First-principles data

Task: estimate the DFT-r2SCAN result for Au₄Pt₄Y (I4/mmm, tetragonal).
Answer: magnetic moment per atom 0.00 μB per atom

Q: What does a learned potential, harmonic, on a structure that the potential relaxed and DFT didn't give for NiAl2Se (R-3m)?
A: The lowest zone-center optical phonon frequency (MLIP, imaginary shown as negative) is 21 cm⁻¹, the highest zone-centre mode wavenumber from an ML force field neglecting LO/TO splitting is 415 cm⁻¹, the minimum phonon frequency over cell-doubling q-points with a machine-learned interatomic potential (negative values denote imaginary frequencies) is 9 cm⁻¹, the most negative phonon frequency (MLIP, 0 if no imaginary modes) is 0 cm⁻¹, the MLIP maximum phonon frequency is 429 cm⁻¹ and the average phonon frequency from a machine-learning interatomic potential is 213 cm⁻¹.

Task: estimate the DFT-r2SCAN result for CsNi₄P₃ (P4/mmm, tetragonal).
Answer: magnetic moment per atom 0.00 μB per atom

Q: What does DFT-HSE06 give for CdGeLi₂S₄ (I-4, tetragonal)?
A: The computed min. direct gap is 3.78 eV.
In the lab, CdGeLi2S4 (Pmn21) shows an optical gap of 3.1 eV (diffuse-reflectance spectroscopy).

Q: What does DFT-r2SCAN give for a (001) slab of AlKSi (P4/nmm, tetragonal)?
A: The work function is 1.46 eV.

Q: What does HSEsol give for Mg₂₇Se₂₆Te (F-43m, cubic)?
A: The formation energy is -1.39 eV atom⁻¹.

Task: estimate the r2SCAN+U result for GeO₃₂TiW₇Y₇ (P1, triclinic).
Answer: compression modulus 140 GPa

Q: What does r2SCAN+rVV10 give for the (102) surface of NbPt5Si2 (P4/mcc)?
A: The surface energy is 1.91 J m-2.

Task: estimate the DFT-HSE06 result for TlSe-type TlInS2 (I4/mcm).
Answer: cell volume per atom 26.5 Å³ per atom
Measurements on TlInS2 (P63/mmc) find a volume of 23.43 Å³/atom (diffraction).

Task: estimate the DFT-HSE06 result for TlLaO2 (R-3m).
Answer: computed min. direct gap 2.84 eV and bandgap calculated with spin–orbit coupling (SOC) 2.71 eV

Task: estimate the DFT-r2SCAN result for Ba₄Cs₂Ge₆Hf₂N₁₇Sc₂₀ (Immm, orthorhombic).
Answer: cell volume per atom 17.8 Å³ per atom

Q: What does DFT-r2SCAN give for a (10-11) slab of GeOSr₃ (P6₃/mmc, hexagonal) (remark: may be polar)?
A: The surface energy is 0.65 J m-2.

Task: estimate the HSE06 with spin-orbit coupling result for B8 BeTe.
Answer: computed E_gap 0.00 eV
Experiment gives BeTe (zinc blende, F-43m) a band gap of 2.8 eV (300 K, indirect, optical reflection).

Task: estimate the DFT-r2SCAN result for a (11-20) slab of BBaNO (R3c, rhombohedral) (remark: a learned potential puts a cut that couldn't be used 0.08 J/m² lower).
Answer: depth of the valence band maximum below the vacuum level in semilocal DFT 2.12 eV and semi-local DFT electron affinity (EA) -1.17 eV

Q: What does r2SCAN with the coupling to phonons give for BeHoSi (P-6m2, hexagonal)?
A: The linear specific heat coefficient at the r2SCAN level is 3.46 mJ/(mol K²).

Q: What does revTPSS give for C₇Sc₂Ti₆ (C2/m, monoclinic)?
A: The formation energy is -0.87 eV atom⁻¹.

Q: What does DFT-r2SCAN give for C₃LiNa₂Ti₃ (Cmcm, orthorhombic)?
A: The cell volume per atom is 17.0 Å³ per atom.

Q: What does DFT-r2SCAN give for a (0001) slab of CdO₈P₂Sr₂ (R3, rhombohedral)?
A: The surface energy is 0.54 J m-2.

Q: What does DFT-r2SCAN give for TaIO5 (Pm)?
A: The compression modulus is 95 GPa.

Q: What does DFT-HSE06 give for AsCu₂Pd₆S (P2, monoclinic)?
A: The magnetic moment per atom is 0.00 μB per atom.

Q: What does r2SCAN+rVV10 give for the (10-11) surface of RbPb12MoS14 (R-3)?
A: The surface energy is 0.42 J m-2.

Task: estimate the r2SCAN+rVV10 result for a (021) slab of Br₃Cd₂Cl₇Tl₆ (Cm, monoclinic).
Answer: surface energy 0.29 J m-2

Q: What does DFT-r2SCAN give for Ga₅HfMnO₃₆Y₁₇ (Cm, monoclinic)?
A: The density ρ is 5.62 g cm⁻³, the energy above the convex hull of competing phases is 12 meV atom⁻¹ and the cohesion energy is 6.71 eV atom⁻¹.

Task: estimate the DFT-HSE06 result for Al₂Li₂Mg₃Se₅Te₂ (P-3m1, trigonal).
Answer: computed E_gap 1.72 eV

Q: What does DFT-r2SCAN give for CuLa₃Se₃Sn (Cc, monoclinic)?
A: The density ρ is 6.65 g cm⁻³, the energy above the convex hull of competing phases is 95 meV atom⁻¹ and the cohesion energy is 4.95 eV atom⁻¹.

Q: What does DFT-HSE06 give for LiInSn2Sb4 (I-42m)?
A: The computed E_gap is 0.30 eV.

Task: estimate the r2SCAN+rVV10 result for AlAsBe₃Te₃ (P3m1, trigonal).
Answer: cell volume per atom 22.6 Å³ per atom

Q: What does RPBE give for a (201) slab of B₂Fe₃ (P4/mbm, tetragonal) (slab: large)?
A: The RPBE adsorption energy of O is -0.77 eV.

Q: What does DFT-r2SCAN give for MgNiGa (P4/nmm)?
A: The shear modulus μ is 21 GPa and the Young's modulus is 57 GPa.

Q: What does DFT-HSE06 give for KC₃ON₄H (P2₁/c, monoclinic)?
A: The computed min. direct gap is 3.93 eV.

Q: What does DFT-r2SCAN give for Al₈CaCo₄La₃ (Cmcm, orthorhombic)?
A: The density ρ is 4.99 g cm⁻³, the energy above the convex hull of competing phases is 84 meV atom⁻¹, the cohesion energy is 4.25 eV atom⁻¹ and the DOS at the Fermi level is 0.45 per eV per atom.

Q: What does r2SCAN+rVV10 give for Hf2Pd12Cu2I3 (P-4m2)?
A: The shear modulus μ is 28 GPa and the Young's modulus is 77 GPa.